First-principles data

KIrS2 (space group P-3m1)
functional: SevenNet-l3i5 (machine-learned potential)
Hill shear modulus: 25.50 GPa
Young's modulus E in the Hill approximation: 67.46 GPa
C11: 110.9 GPa
C12: 53.65 GPa
C13: 31.02 GPa
C33: 118.6 GPa

Fe3GaAl2 (space group P4/mmm), -3.6% biaxial strain in the (001) plane
functional: PET-OMat-S (machine-learned potential)
volume per atom: 11.8 Å3/atom

ScSbO4 (space group P2/c)
functional: SevenNet-l3i5+D3(BJ) (machine-learned potential)
lowest zone-center optical phonon frequency (negative if imaginary): 150.7 cm-1

Sr2Br3Cl (space group P-4m2)
functional: DFT-r2SCAN
bulk modulus B0: 32 GPa

BaSrGa4 (space group P6/mmm)
functional: DFT-PBEsol
heat of formation: -0.51 eV/atom

InAl3Sb4 (space group Pmm2), +0.8% uniaxial strain along [100]
functional: DFT-r2SCAN
ΔE vs. the undeformed cell: 0.480 meV per atom
longitudinal stress in uniaxial tension (+) or compression (−): 0.621 GPa

AlBAs2 (space group P-4m2), (001) biaxial strain, ε = -0.5%
functional: DFT-r2SCAN
a: 3.641 angstrom
unit-cell parameter c: 5.434 angstrom
mass per unit volume: 4.325 g cm⁻³
mean distance to the closest neighbouring atom: 2.217 angstrom
d_min(B–first shell): 2.157 angstrom
longest B bond length in the first coordination shell: 2.157 angstrom

Cd3HgSTe3 (space group R3m)
functional: Stillinger-Weber (force field)
C44: 19.20 GPa
Voigt-Reuss-Hill Poisson ratio ν_VRH: 0.302
aggregate compressional wave velocity VP: 3.450 km s⁻¹
isotropic aggregate VS: 1.839 km s⁻¹
ΘD (elastic): 193.8 K

HfZrZnAg (space group P4mm)
functional: r2SCAN+SOC
average DOS within approximately ±0.2 eV of the Fermi level: 0.369 states/eV per atom
average Fermi velocity: 4.897 10⁵ m/s

KTiF2Cl2 (space group P4/mmm)
functional: DFT (LDA)
computed electronic band gap: 0.00 eV

Sc4GaN5 (space group I4/m)
functional: DFT-PBEsol
lowest zone-center optical phonon frequency (negative if imaginary): 102.0 cm-1
average electronic part of the relative permittivity: 10.67
n∞ (orientational average): 3.267

LuCuSnS3 (space group P2_1/m)
functional: DFT-r2SCAN
effective mass of electrons: 0.51 m_e

CdHgZn2S4 (space group P-42m)
functional: PET-OMAD-S (machine-learned potential)
C44: 34.23 GPa
Voigt-Reuss-Hill Poisson ratio ν_VRH: 0.341
aggregate compressional wave velocity VP: 4.285 km s⁻¹
isotropic aggregate VS: 2.107 km s⁻¹
ΘD (elastic): 251.7 K

Na4Br3I (space group Pm-3m)
functional: PET-OMAD-S (machine-learned potential)
bulk modulus B0: 20 GPa

Gd2AsO2 (space group I4/mmm)
functional: DFT-r2SCAN
C13: 35.46 GPa
C33: 136.7 GPa
C44: 13.56 GPa
maximum atom-resolved spin moment: 6.907 μB
Voigt-Reuss-Hill Poisson ratio ν_VRH: 0.327
aggregate compressional wave velocity VP: 4.011 km s⁻¹

Sn3SeS5 (space group P3m1)
functional: r2SCAN+D3(BJ)
heat of formation: -0.57 eV/atom

IrRhAl4 (space group C2/m)
functional: optB88-vdW
volume per atom: 14.3 Å3/atom

Y3ScHf4Ag4 (space group Cm)
functional: DFT-r2SCAN
average distance d_avg from Sc to the 12 nearest atoms: 3.187 angstrom
average distance d_avg from Y to the 12 nearest atoms: 3.217 angstrom

MoSi2-type Ti2Pd, (100) biaxial strain, ε = -3%
functional: DFT-PBEsol
remark: without LO-TO splitting
ω_max(Γ): 326 cm-1

Zr5Ru (space group Cmmm), in the unit cell of Nb5Ru
functional: DFT-PBEsol
average DOS within approximately ±0.2 eV of the Fermi level: 0.989 states/eV per atom

AgInSnO4 (space group I-4)
functional: DFT-PBEsol
bulk modulus B0: 48 GPa

NaMnCl3 (space group R-3)
functional: DFT-r2SCAN
maximum atom-resolved spin moment: 4.574 μB

BaMg3Te4 (space group P6_3/mmc)
functional: DFT-PBEsol
C13: 27.63 GPa
C33: 84.52 GPa
C44: 27.43 GPa
Voigt-Reuss-Hill Poisson ratio ν_VRH: 0.262
aggregate compressional wave velocity VP: 3.869 km s⁻¹
isotropic aggregate VS: 2.197 km s⁻¹

Hf2RhAu3 (space group P4mm), +1% uniaxial deformation along [110]
functional: DFT-PBEsol
volume per atom: 17.5 Å3/atom

Hf2Ti2O (space group P4/mmm), +1% uniaxial deformation along [110]
functional: DFT-PBEsol
remark: without LO-TO splitting
ω_max(Γ): 497 cm-1

PrYO2 (space group R-3m)
functional: DFT-HSE06
net magnetization: 0.50 μ_B/atom

InAl3Sb2P2 (space group P3m1)
functional: DFT-HSE06
volume per atom: 26.0 Å3/atom

rhombohedral tungsten(IV) sulfide, P = 2 GPa
functional: HSE06+D3(BJ)
volume per atom: 16.2 Å3/atom
experiment: WS2 (R3m) at ambient pressure: volume = 17.74 Å³/atom (diffraction)

SnB2O3Cl2 (space group P31m)
functional: rVV10
remark: doubtful
harmonic mean of the directional hole effective masses: 1.286 m_e

CdB2GeO6 (space group R-3)
functional: LDA+U
computed electronic band gap: 3.46 eV

CsRbAuAs (space group Ama2)
functional: DFT-r2SCAN
static dielectric constant: 12.3

FeSi (space group Pm-3m), -2% biaxial strain in the (110) plane
functional: DFT-r2SCAN
lowest zone-center optical phonon frequency (negative if imaginary): 313.3 cm-1